Simulation summary

With DFT (r2SCAN), we obtain for Cu4 Ni1 Pt2 Rh1 [I4/mmm, tetragonal] (-1% (001) biaxial strain) a lattice parameter a of 5.261 Å, a c of 7.325 Å, a D_calc of 13.20 g cm⁻³, a mean nearest-neighbour distance of 2.610 Å, a shortest Cu–neighbor distance in the first coordination shell of 2.610 Å and a maximum first-shell bond length around copper of 2.630 Å.
With LDA (VWN), we obtain for Pd3NiCu2 [P4/mmm] an average DOS within approximately ±0.2 eV of the Fermi level of 0.955 states/eV per atom, an electron spin polarization in an energy window around EF of -51.76 % and a highest spin magnetic moment among all atomic sites of 0.810 μB.
With HSEsol, we obtain for Co7 Hf2 [C2/m, monoclinic] an average DOS within approximately ±0.2 eV of the Fermi level of 0.382 states/eV per atom, an electron spin polarization in an energy window around EF of -22.15 % and a highest spin magnetic moment among all atomic sites of 1.898 μB.
Measurements on Ga2 O3 (C2/m) find a volume of 10.44 Å³/atom (273 K, diffraction). With LDA+U, we obtain for Ga2 O3 [P6₃/mmc, hexagonal] an atomic volume of 10.0 A^3/atom.
Calculations on Al5 Co4 Ru1 [Cmmm, orthorhombic] (-2.4% (001) biaxial strain) with MACE-MPA-0 (machine-learned potential) yield a strain energy of 14.43 meV per atom and an average in-plane normal stress (+ tensile, − compressive) of -8.012 GPa.
Calculations on Ni1 Ru7 [P-6m2, hexagonal] with DFT (r2SCAN) yield a reflectivity at 589 nm of 70.50 %, a RI at 589 nm of 4.833, an imaginary part of the refractive index at 589 nm of 5.613, a RI at 193 nm of 0.766 and an imaginary part of the refractive index at 193 nm of 2.665.
Calculations on Br5 Cl1 Hf1 Rb2 [I4mm, tetragonal] with TASK (remark: doubtful) yield an effective mass of electrons of 1.94 m₀.
Calculations on In1 La6 Sn2 [P-62m, hexagonal] with DFT (LDA) yield a calculated bandgap of 0.00 eV.
Calculations on Lu1 Mn1 Rh2 [Pmmm, orthorhombic] with PET-OMat-S (machine-learned potential) yield a K0 of 133 GPa.
Calculations on K1 S6 U2 [Immm, orthorhombic] with DFT (PBEsol) yield an average DOS within approximately ±0.2 eV of the Fermi level of 1.265 states/eV per atom, an electron spin polarization in an energy window around EF of 89.31 % and a highest spin magnetic moment among all atomic sites of 1.562 μB.
Calculations on Ba2Pd6GaAs [R-3m] (-0.5% uniaxial strain along [0001]) with DFT (r2SCAN) yield a mean ε_trans of 0.170 %.
With MS-PBEl, we obtain for As2 Bi1 Y3 [P-3m1, trigonal] (P3m1 configuration, 17% heteroatomic pairs) (remark: doubtful: it includes the strain energy of another functional's geometry) an energy difference ΔE with respect to the P-3m1 arrangement having 33% dissimilar-atom pairs of -1.645 meV per atom.
With DFT (r2SCAN), we obtain for Mg2 N3 Ta1 [C2/c, monoclinic] (uniaxial strain ε = -1.5% along [010]) an orientationally averaged effective hole mass (harmonic average) of 0.607 m₀, a strain energy of 1.030 meV per atom and a tension-positive uniaxial stress of -1.657 GPa.
In experiments on N1 Nb1 O2 Sr1 (phase not stated) at ambient pressure, the band gap is 1.8 eV. Calculations on N1 Nb1 O2 Sr1 [Ima2, orthorhombic] (under an applied pressure of 15 GPa) with optB88-vdW yield a calculated bandgap of 1.12 eV.
Calculations on Fe6 In2 N1 [Fm-3m, cubic] with MACE-MPA-0 (machine-learned potential) yield a G_VRH of 65.52 GPa, an E_VRH of 173.1 GPa, a single-crystal elastic constant C11 of 212.6 GPa, a single-crystal elastic constant C12 of 134.9 GPa, a single-crystal elastic constant C44 of 92.99 GPa and a Poisson's ratio from the Hill-averaged bulk and shear moduli of 0.321.
With PET-OMat-S (machine-learned potential), we obtain for Al1 Rh1 Ru2 [P4/mmm, tetragonal] a single-crystal elastic constant C44 of 142.0 GPa, a Poisson's ratio from the Hill-averaged bulk and shear moduli of 0.351, a longitudinal wave velocity of the polycrystalline aggregate of 5.792 km/s, a S-wave velocity of the polycrystalline material of 2.778 km/s and an elastic Debye temperature θD of 386.1 K.